{"formula": "AlMg₂Y", "sg": "Fm-3m", "xc": "PET-OMAD-S (machine-learned potential)", "volume per atom [Å3/atom]": 21.7}
{"formula": "NNbO₂Pb", "sg": "P4/mmm", "xc": "rSCAN", "volume per atom [Å3/atom]": 13.3}
{"formula": "Mg₄S₅Zn", "sg": "R3m", "case": "uniaxially strained by +1.5% along [11-20]", "xc": "PBEsol", "volume per atom [Å3/atom]": 21.9}
{"formula": "Pb₃S₅Se₂Zn₄", "sg": "R3m", "xc": "PBEsol", "volume per atom [Å3/atom]": 25.0}
{"formula": "AlGa₇Se₅Te₃", "sg": "P3m1", "case": "+0.75% (0001) biaxial strain", "xc": "MACE-MPA-0+D3(BJ) (machine-learned potential)", "volume per atom [Å3/atom]": 26.6}
{"formula": "Co₄Ga", "sg": "I4/m", "case": "-2.4% (001) biaxial strain", "xc": "MACE-MPA-0 (machine-learned potential)", "volume per atom [Å3/atom]": 11.2}
{"formula": "Ni₂P₂Sr", "sg": "I4/mmm", "case": "-1.2% (110) biaxial strain", "xc": "PBEsol", "volume per atom [Å3/atom]": 15.7}
{"formula": "Al₃GaInSb₅", "sg": "Cm", "case": "+0.8% (001) biaxial strain", "xc": "PBEsol", "volume per atom [Å3/atom]": 30.4}
{"formula": "HfTaSTe3", "sg": "P3m1", "xc": "r2SCAN+D3(BJ)", "volume per atom [Å3/atom]": 26.6}
{"formula": "hafnium(IV) nitride (Hf₃N₄)", "sg": "Pnma", "xc": "HSE06", "volume per atom [Å3/atom]": 12.1, "measured": "Hf3N4 (I-43d): volume = 10.75 Å³/atom (diffraction)"}
{"formula": "InNb₃", "sg": "Pm-3n", "case": "+2% (001) biaxial strain", "xc": "PET-OMAD-S (machine-learned potential)", "volume per atom [Å3/atom]": 18.6, "measured": "unstrained InNb3 (Pm-3n): volume = 18.64 Å³/atom (diffraction)"}
{"formula": "C₅H₆N₂O₄", "sg": "P-1", "case": "+2% (010) biaxial strain", "xc": "r2SCAN+D3(BJ)", "volume per atom [Å3/atom]": 9.4, "measured": "unstrained C5H6N2O4 (P-1): volume = 9.88 Å³/atom (293 K, diffraction)"}
{"formula": "neptunium monosulfide (NpS)", "sg": "Pm-3m", "xc": "MACE-MPA-0 (machine-learned potential)", "volume per atom [Å3/atom]": 19.6}
{"formula": "silicon tetrafluoride (SiF₄)", "sg": "C2/c", "case": "-1% (001) biaxial strain", "xc": "HSE06+D3", "volume per atom [Å3/atom]": 14.9, "measured": "unstrained SiF4 (I-43m): volume = 15.83 Å³/atom (diffraction)"}
{"formula": "L12 Ir₃V", "case": "under an applied pressure of 2 GPa", "xc": "LDA", "volume per atom [Å3/atom]": 13.4, "measured": "Ir3V (Pm-3m) at ambient pressure: volume = 13.85 Å³/atom (diffraction)"}
{"formula": "RhZr₂", "sg": "I4/mmm", "xc": "BEEF-vdW", "volume per atom [Å3/atom]": 19.6}
{"formula": "As₂GaIn₃Sb₂", "sg": "Pmm2", "case": "uniaxially strained by +0.5% along [010]", "xc": "PBEsol", "volume per atom [Å3/atom]": 29.8}
{"formula": "CrNiW", "sg": "Imma", "case": "-1% (010) biaxial strain", "xc": "PBEsol", "volume per atom [Å3/atom]": 12.1}
{"formula": "BaLuCuS2Te", "sg": "Cmcm", "xc": "r2SCAN", "volume per atom [Å3/atom]": 26.6}
{"formula": "AsCsI₆Li₂", "sg": "R-3", "xc": "PBE0", "volume per atom [Å3/atom]": 42.7}
{"formula": "La2Ni3Pd4", "sg": "Fmmm", "xc": "r2SCAN", "volume per atom [Å3/atom]": 17.0}
{"formula": "IrLi₂Mg", "sg": "I4/mmm", "xc": "LDA", "volume per atom [Å3/atom]": 13.8}
{"formula": "AgAu₈", "sg": "I4/mmm", "case": "uniaxially strained by -1% along [110]", "xc": "EAM (force field)", "volume per atom [Å3/atom]": 17.2}
{"formula": "Sn2S3Se", "sg": "P-1", "case": "-3.6% biaxial strain in the (001) plane", "xc": "PET-MAD-S 1.6+D3(BJ) (machine-learned potential)", "volume per atom [Å3/atom]": 22.7}
{"formula": "AuMg₃Rh₄", "sg": "I4₁/amd", "case": "under an applied pressure of 5 GPa", "xc": "PET-OMAD-S (machine-learned potential)", "volume per atom [Å3/atom]": 14.2}
{"formula": "arsenic triselenide (As₂Se₃)", "sg": "C2/m", "case": "under an applied pressure of 4.5 GPa", "xc": "rev-vdW-DF2", "volume per atom [Å3/atom]": 21.5, "measured": "As2Se3 (C2/m) at ambient pressure: volume = 23.13 Å³/atom (diffraction)"}
{"formula": "C₄HfTa₃", "sg": "C2/m", "xc": "r2SCAN", "volume per atom [Å3/atom]": 11.4}
{"formula": "AgP₃Pt₄Sr₂", "sg": "P-4m2", "xc": "PET-MAD-S 1.6 (machine-learned potential)", "volume per atom [Å3/atom]": 18.8}
{"formula": "Cu₃Mg", "sg": "Pmmn", "xc": "r2SCAN", "volume per atom [Å3/atom]": 13.0}
{"formula": "C12H4I4O2S4", "sg": "P-1", "case": "-0.5% biaxial strain in the (100) plane", "xc": "rVV10", "volume per atom [Å3/atom]": 16.6, "measured": "unstrained C12H4I4O2S4 (P-1): volume = 17.76 Å³/atom (300 K, diffraction)"}
{"formula": "C₂Mg₂NbZr₃", "sg": "P-6m2", "xc": "r2SCAN+SOC", "volume per atom [Å3/atom]": 18.3}
{"formula": "aluminum (Al)", "sg": "Pm-3n", "xc": "TPSS", "volume per atom [Å3/atom]": 16.5, "measured": "Al (Fm-3m): volume = 16.60 Å³/atom (diffraction)"}